Simulation summary

At the LDA level, indium manganese tin telluride (In2MnSnTe4) (space group No. 121) ((001)-plane biaxial strain: -1.6%) shows a highest spin magnetic moment among all atomic sites of 3.949 μ_B.
At the HSE06 level, magnesium scandium carbide (MgSc2C2) (space group No. 187) ((0001)-plane biaxial strain: -1%) shows a calculated minimum direct band gap of 0.645 eV.
At the WC level, lanthanum scandium gallium nitride (LaSc5GaN7) (space group No. 8) shows a calculated minimum direct band gap of 0.823 eV.
At the GW (G0W0 from PBE) level, CsPbBrCl2 (space group P4/mmm) (-3% biaxial strain in the (100) plane) shows a calculated band gap of 2.7 eV. In experiments on unstrained CsPbBrCl2 (alloy, Pnma), the band gap is 2.88 eV.
At the LDA level, SbGa2P2As (space group No. 44) shows an average volume per atom of 22 Å³/atom.
At the PBE level, NbW3TiN5 (space group P3m1) shows a D_calc of 12.26 g/cm^3, an average distance from each atom to its closest neighbor of 2.176 Å, a lattice parameter a of 2.891 Å, a cell length c of 14.26 Å and an average of the 6 shortest interatomic distances from the Ti site of 2.198 Å.
At the PBE level, B1 AgCl (+2.4% (111) biaxial strain, out-of-plane dimension fixed) shows a strain energy of 6.009 meV atom⁻¹ and an average in-plane stress (σxx + σyy)/2 (tensile > 0) of 1.884 GPa.
At the vdW-DF-C09 level, manganese bromide (MnBr2) (space group No. 12) (at 0.5 gigapascals) shows an average volume per atom of 25 Å³/atom.
At the PBE level, Cr2HfTiN4 (space group P2/m) shows a distance from hafnium to the closest atom in its first coordination shell of 2.187 Å and a d_max from Hf to its first coordination shell of 2.188 Å.
According to GW (G0W0 from PBE), strontium hafnium oxide (SrHfO3) (space group No. 160) has a calculated band gap of 5.5 eV. Measurements on SrHfO3 (cubic perovskite, Pm-3m) find a band gap of 6.1 eV.
According to PBE, pyrochlore Bi2Sn2O7 (space group Fd-3m) (-1% uniaxial strain along [001]) has an average volume per atom of 14 Å³/atom.
According to r2SCAN+rVV10, vanadium platinum telluride (VPtTe4) (space group No. 10) (at 4 gigapascals) has a density of states N(E) averaged over approximately EF ± 0.2 eV of 0.411 states/eV per atom, a spin polarization near the Fermi level of 24.95 % and a highest spin magnetic moment among all atomic sites of 1.820 μ_B.
According to PET-OMAD-S (machine-learned potential), RhAuPb4 intermetallic (space group No. 97) (under uniaxial strain of +1.6% in the [110] direction) has an average volume per atom of 24 Å³/atom.
According to SevenNet-l3i5 (machine-learned potential), LaLuGa2S6 (space group P4/mmm) has a lowest zone-centre optic mode frequency (negative when imaginary) of -154.3 1/cm.
At the r²SCAN level, tin titanium selenide (SnTi3Se8) (space group No. 81) shows a conduction-band effective mass of 1.74 m0.
At the SevenNet-l3i5 (machine-learned potential) level, Mg2CdZnSe4 (space group C2/m) shows a Hill-averaged shear modulus GH of 16.76 GPa, a VRH-averaged elastic modulus E of 46.33 GPa, a νH of 0.382, a vL (polycrystal) of 4.077 km/s, a transverse wave speed cT in a polycrystalline solid of 1.782 km/s and an elastic Debye temperature θD of 216.0 K.